We ran GGA-PBEsol on monoclinic PbSi5 (space group P21/m, monoclinic) and found that its average volume per atom is 22.7 Å³/atom.
When rhombohedral Mo3Nb2Ta4W3 (space group R-3m, rhombohedral) (1/1 superlattice) is calculated with PET-OMAD-S (machine-learned potential), the modulus of rigidity (Hill average) is 71.40 GPa, the Hill-averaged Young's modulus is 193.7 GPa, the elastic stiffness constant C11 is 335.7 GPa, the elastic stiffness constant C12 is 184.3 GPa, the elastic stiffness constant C13 is 166.6 GPa and the elastic stiffness constant C33 is 316.7 GPa.
When cubic CoCr4Rh (space group F-43m, cubic) (1/1 superlattice) is calculated with HISS, the calculated band-gap energy is 0.00 eV.
When a nanosheet of HfSSe (bilayer, parallel stacking, Se over Hf) is calculated with r2SCAN+D3(BJ), the calculated band-gap energy is 1.03 eV.
When tetragonal BCuHg2S4 (space group I-4, tetragonal) is calculated with GGA-PBEsol (remark: doubtful: the gap is so narrow that the bands may be inverted), the harmonic average of the effective mass of holes over crystal directions is 0.165 m₀.
When trigonal LuY (space group P-3m1, trigonal) (4/4 superlattice) is calculated with GGA-PBEsol, the formation energy per atom is 0.01 eV atom⁻¹.
We ran LDA on Co2AgSn (space group P4/mmm) and found that its formation energy per atom is 0.19 eV atom⁻¹.
We ran rMS-RPBEl on rhombohedral SSbSc2 (space group R-3m, rhombohedral) (remark: doubtful: it includes the strain energy of another functional's geometry) and found that its formation energy per atom is -1.34 eV atom⁻¹.
We ran PET-OMAD-S (machine-learned potential) on orthorhombic Au3InSb (space group Pmmn, orthorhombic) and found that its average volume per atom is 20.6 Å³/atom.
We ran GGA-PBEsol on NbNiPd (space group Pmmm) (1 + 1 superlattice) and found that its R(589 nm) is 56.48 %, its optical constant n at 589 nm is 4.059, its extinction coefficient k at 589 nm is 3.422, its optical constant n at 193 nm is 1.107 and its extinction coefficient k at 193 nm is 2.477.
In the lab, Pt3Al (P4/mbm) shows a formation enthalpy of -280 kJ/mol (quoted from the de Boer 1988 and Pretorius 1991 compilations). When Pt3Al (space group Pm-3m) is calculated with optPBE-vdW (remark: doubtful: it includes the strain energy of another functional's geometry), the formation energy per atom is -0.66 eV atom⁻¹.
When monoclinic ordered ScMnSi0.75Ge0.25 (space group Pm, monoclinic) is calculated with HSE, the near-Fermi-level density of states (DOS, window half-width ≈ 0.4 eV) is 0.413 states/eV per atom, the spin polarisation in the vicinity of the Fermi level is -48.48 % and the maximum site-projected spin moment is 4.070 μB.
When TiW2Mn (space group P4/nmm) is calculated with MACE-MPA-0 (machine-learned potential), the average volume per atom is 14.9 Å³/atom.
When orthorhombic ordered TaAs0.5P0.5 (space group Imm2, orthorhombic) (1/1 superlattice) is calculated with LDA (remark: doubtful: it includes the strain energy of another functional's geometry), the formation energy per atom is -0.79 eV atom⁻¹.
We ran GGA-PBEsol on NiAl2 (space group Fm-3m) and found that its formation energy per atom is -0.44 eV atom⁻¹.
In the lab, V3Pd (Pm-3n) shows a volume of 14.07 Å³/atom (diffraction). When A15 V3Pd (space group Pm-3n) is calculated with GAM, the average volume per atom is 14.1 Å³/atom.
When HgP2 (space group P63/mmc) is calculated with HSE (remark: doubtful), the calculated band-gap energy is 0.43 eV.
When tetragonal scheelite bismuth vanadate (space group I41/a, tetragonal) is calculated with GGA-PBEsol, the median optical excitation energy is 5.378 eV.
We ran LDA on monoclinic CdMgNSc (space group P2/m, monoclinic) (1/1 superlattice) and found that its calculated band-gap energy is 0.00 eV.
We ran GLLB-SC on monoclinic ordered Ba0.5Ca0.5Se0.5Te0.5 (space group P21/m, monoclinic) and found that its harmonic average of the effective mass of holes over crystal directions is 0.511 m₀.
We ran r²SCAN on Sc4SnGeS2 (space group P2/m) (1 + 1 superlattice) (remark: doubtful: it includes the strain energy of another functional's geometry) and found that its formation energy per atom is -1.36 eV atom⁻¹.
When Zr4TaWAu2 (space group Pmma) (2 + 2 superlattice) is calculated with r²SCAN, the near-Fermi-level density of states (DOS, window half-width ≈ 0.4 eV) is 0.864 states/eV per atom.
Experiment gives PbSe (Fm-3m) a shear modulus of 25.3 GPa (300 K, from measured sound speeds, ultrasonic pulse-echo), a Young's modulus of 65.2 GPa (300 K, ultrasonic pulse-echo), a C11 of 123.7 GPa (300 K), a C12 of 19.8 GPa (rock salt, 195.8 K), a C44 of 15.91 GPa (298 K) and a Poisson's ratio of 0.28. We ran SevenNet-0 (machine-learned potential) on clausthalite (lead selenide) and found that its modulus of rigidity (Hill average) is 18.63 GPa, its Hill-averaged Young's modulus is 48.59 GPa, its elastic stiffness constant C11 is 97.02 GPa, its elastic stiffness constant C12 is 13.48 GPa, its elastic stiffness constant C44 is 10.10 GPa and its Poisson's ratio from the Hill-averaged bulk and shear moduli is 0.304.
When monoclinic BrClILa (space group Pm, monoclinic) (3/3 superlattice) is calculated with SCAN+rVV10 (remark: doubtful: it includes the strain energy of another functional's geometry), the formation energy per atom is -2.45 eV atom⁻¹.
We ran BEEF-vdW on Sc2TeSe (space group R3m) and found that its calculated band-gap energy is 0.00 eV.
When TaSbRh6 (space group P4/mmm) (2 + 2 superlattice) is calculated with r²SCAN, the near-Fermi-level density of states (DOS, window half-width ≈ 0.4 eV) is 0.610 states/eV per atom.
We ran PET-OMAD-S (machine-learned potential) on WBC (space group P2/c) (2 + 2 superlattice) and found that its average volume per atom is 8.9 Å³/atom.
We ran mBEEF on monoclinic CHfSiZr (space group Pm, monoclinic) and found that its near-Fermi-level density of states (DOS, window half-width ≈ 0.4 eV) is 0.311 states/eV per atom.
We ran GGA-PBEsol on TaNbN2 (space group Pmma) (1 + 1 superlattice) and found that its formation energy per atom is -1.29 eV atom⁻¹.
We ran HSE on tetragonal ordered Hf0.5Zr0.5NiAuSi2 (space group P-4m2, tetragonal) (1/1 superlattice) and found that its formation energy per atom is -0.52 eV atom⁻¹.
When monoclinic Ir4Sb4ScTa2Y (space group P21, monoclinic) (2/2 superlattice) is calculated with r²SCAN, the average volume per atom is 20.9 Å³/atom.
When CsKBa2Sb2 (space group P-3m1) (1 + 1 superlattice) is calculated with GGA-PBEsol (remark: doubtful), the low-frequency dielectric constant is 21.3.